{"formula": "orthorhombic CdZr₃N", "sg": "Cmcm, #63", "xc": "DFT-r2SCAN", "calculated energy band gap [eV]": 0.00}
{"formula": "trigonal HgMg₃S₃Te", "sg": "P3m1, #156", "xc": "MACE-MPA-0 (machine-learned potential)", "c44 [GPa]": 13.04, "ν_VRH": 0.352, "aggregate compressional wave velocity V_P [km/s]": 4.175, "speed of sound (shear waves, polycrystal) [km/s]": 1.993, "θ_D from the mean sound velocity [K]": 222.7}
{"formula": "Pb2ZrO4", "sg": "I4/mmm", "case": "at 12 GPa", "xc": "DFT (LDA)", "volume per atom [A^3/atom]": 14.2}
{"formula": "monoclinic C₁₀H₆O₆", "sg": "C2/c, #15", "case": "at p = 6 GPa", "xc": "rVV10", "volume per atom [A^3/atom]": 8.1, "observed": "C10H6O6 (C2/c) at ambient pressure: volume = 10.47 Å³/atom (296 K, diffraction)"}
{"formula": "CO2", "sg": "Pbcn", "xc": "vdW-DF3-opt2", "volume per atom [A^3/atom]": 14.2, "observed": "CO2 (Pa-3): volume = 14.82 Å³/atom (150 K, diffraction)"}
{"formula": "Mn2Co3Si", "sg": "P-3m1", "xc": "DFT-r2SCAN", "density ρ [g/cc]": 7.863, "nearest-neighbor distance averaged over all atoms [Å]": 2.420, "unit-cell parameter a [Å]": 3.966, "cell parameter along the c axis [Å]": 4.880, "Si-site bond length averaged over the 8 nearest neighbours [Å]": 2.430}
{"formula": "tetragonal CuGeOS", "sg": "P4/nmm, #129", "xc": "PBEsol+SOC", "DOS near E_F (about ±0.2 eV) [states/eV per atom]": 0.347}
{"formula": "orthorhombic PbHg₃S₂Se₂", "sg": "Fmm2, #42", "xc": "M08-HX", "calculated energy band gap [eV]": 3.44}
{"formula": "monoclinic C₂H₄Sb₄", "sg": "P2₁/c, #14", "case": "-1% (010) biaxial strain", "xc": "r²SCAN+D3(BJ)", "volume per atom [A^3/atom]": 17.6}
{"formula": "rhombohedral Sn₂Ge₉Si₅", "sg": "R3m, #160", "xc": "DFT-r2SCAN", "unit-cell parameter a [Å]": 4.033, "cell parameter along the c axis [Å]": 79.35, "density ρ [g/cc]": 4.597, "nearest-neighbor distance averaged over all atoms [Å]": 2.440}
{"formula": "Ca2AgBiTe4", "sg": "P2/m", "xc": "DFT-r2SCAN", "bulk modulus [GPa]": 44}
{"formula": "Ir12Co2Ni", "sg": "I4/m", "case": "+1.6% biaxial strain in the (001) plane, other dimensions held", "xc": "MACE-MPA-0 (machine-learned potential)", "elastic strain energy [meV atom⁻¹]": 17.31, "direction-averaged in-plane stress σ_ip (positive for tension) [GPa]": 11.94}
{"formula": "tetragonal AgNi", "sg": "P4/mmm, #123", "xc": "v2-sregTM", "DOS near E_F (about ±0.2 eV) [states/eV per atom]": 1.078, "average electron speed at the Fermi level [10⁵ m/s]": 3.181, "spin polarization P close to the Fermi level [%]": -63.50, "maximum local spin moment [Bohr magnetons]": 0.357}
{"formula": "tetragonal NbAu₄", "sg": "I4/m, #87", "xc": "TPSS", "DOS near E_F (about ±0.2 eV) [states/eV per atom]": 0.926}
{"formula": "hexagonal boron phosphide (BP)", "sg": "P6₃/mmc, #194", "case": "+1.5% (0001) biaxial strain", "xc": "B1WC", "calculated direct gap E_g,dir [eV]": 1.516, "observed": "BP (F-43m): smallest direct gap = 4.25 eV (film, photo- and electroreflectance)"}
{"formula": "rhombohedral MgH₁₂TeO₉", "sg": "R3, #146", "xc": "MACE-MPA-0 (machine-learned potential)", "c44 [GPa]": 11.49, "ν_VRH": 0.262, "aggregate compressional wave velocity V_P [km/s]": 4.484, "speed of sound (shear waves, polycrystal) [km/s]": 2.546, "θ_D from the mean sound velocity [K]": 401.7}
{"formula": "monoclinic CH₇P₇Se₄", "sg": "Pc, #7", "xc": "HSE06+D3(BJ)", "calculated energy band gap [eV]": 1.49}
{"formula": "La4AsS7", "sg": "P-4m2", "xc": "HISS", "volume per atom [A^3/atom]": 22.7}
{"formula": "rhombohedral Ge₃Si₃N₈", "sg": "R3, #146", "case": "+3% uniaxial strain parallel to [0001]", "xc": "LC-ωPBE", "calculated energy band gap [eV]": 10.20}
{"formula": "rhombohedral Ta₃Nb₄Co₆", "sg": "R3̄m, #166", "case": "+1.5% (0001) biaxial strain", "xc": "OFR2", "calculated energy band gap [eV]": 0.00}
{"formula": "rhombohedral LiMnC₂O₆", "sg": "R3̄, #148", "xc": "WC", "remark": "doubtful: it includes the strain energy of another functional's geometry", "formation energy [eV atom⁻¹]": -1.58}
{"formula": "trigonal thallium(I) nitrite (TlNO₂)", "sg": "P3₁21, #152", "case": "+2.4% (0001) biaxial strain", "xc": "DFT (LDA)", "calculated energy band gap [eV]": 1.64}
{"formula": "cubic SrNi₃O₄", "sg": "Pm3̄n, #223", "case": "constrained to the CaNi₃O₄ lattice", "xc": "OFR2", "DOS near E_F (about ±0.4 eV) [states/eV per atom]": 0.345, "maximum local spin moment [Bohr magnetons]": 0.000}
{"formula": "monoclinic AuSn₄InSb₄", "sg": "P2, #3", "xc": "rev-vdW-DF2", "remark": "doubtful: it includes the strain energy of another functional's geometry", "formation energy [eV atom⁻¹]": 0.13}
{"formula": "orthorhombic Ti₂MoN₃", "sg": "Immm, #71", "case": "at p = 6 GPa", "xc": "AM05", "DOS near E_F (about ±0.2 eV) [states/eV per atom]": 0.440}
{"formula": "tetragonal Al₃B₂Sb₅", "sg": "I4̄m2, #119", "xc": "PET-MAD-S 1.6 (machine-learned potential)", "volume per atom [A^3/atom]": 24.6}
{"formula": "hexagonal Ti₄GeC₂Se", "sg": "P6̄m2, #187", "xc": "DFT-r2SCAN", "density ρ [g/cc]": 5.676, "nearest-neighbor distance averaged over all atoms [Å]": 2.282, "unit-cell parameter a [Å]": 3.182, "cell parameter along the c axis [Å]": 12.25, "Ge-site bond length averaged over the 12 nearest neighbours [Å]": 2.964}
{"formula": "Ga7AlN8", "sg": "Cm", "xc": "DFT-PBEsol", "CBM effective mass [m_e]": 0.19}
{"formula": "orthorhombic MnCoB₂", "sg": "Pmc2₁, #26", "case": "at p = 8 GPa", "xc": "DFT-PBEsol", "unit-cell parameter a [Å]": 2.975, "unit cell dimension b [Å]": 3.924, "cell parameter along the c axis [Å]": 5.222, "density ρ [g/cc]": 7.380, "nearest-neighbor distance averaged over all atoms [Å]": 1.942, "distance from cobalt to the closest atom in its first coordination shell [Å]": 2.070}
{"formula": "monoclinic GeCu₂O₄", "sg": "C2/c, #15", "case": "under biaxial strain of -1.5% in the (110) plane, other dimensions fixed", "xc": "MACE-MPA-0 (machine-learned potential)", "remark": "doubtful: it relaxed to a cell whose proportions differ from the given one's by over 8%", "elastic strain energy [meV atom⁻¹]": 3.272, "direction-averaged in-plane stress σ_ip (positive for tension) [GPa]": -2.878}
{"formula": "tetragonal IrCoSi", "sg": "P4/nmm, #129", "xc": "mBEEF", "formation energy [eV atom⁻¹]": -0.34}
{"formula": "hexagonal AuCuFe₂O₄", "sg": "P6̄m2, #187", "case": "-2.4% (0001) biaxial strain", "xc": "DFT-r2SCAN", "DOS near E_F (about ±0.2 eV) [states/eV per atom]": 0.249, "spin polarization P close to the Fermi level [%]": -50.27, "maximum local spin moment [Bohr magnetons]": 4.075, "direction-averaged in-plane stress σ_ip (positive for tension) [GPa]": -6.411}